First-principles data

carlinite (Tl2S) / hybrid DFT (HSE06) (remark: it relaxed far from the starting structure) / unit cell dimension a: 12.440 Å / lattice constant c: 20.648 Å; vs lab value: a = 12.12, c = 18.175 Å (carlinite)
tetragonal AgInSe2 / r²SCANh / unit cell dimension a: 6.149 Å / lattice constant c: 11.837 Å; vs lab value: a = 6.102, c = 11.69 Å (chalcopyrite, 298 K)
hexagonal Laves phase ScFe2 (P6_3/mmc) / hybrid DFT (HSE06) / unit cell dimension a: 5.139 Å / lattice constant c: 8.268 Å; vs lab value: a = 4.974, c = 8.135 Å (300 K, powder XRD)
spinel ZnGa2O4 / RPBE / unit cell dimension a: 8.528 Å; vs lab value: a = 8.34 Å (H1_1 (spinel type), diffraction)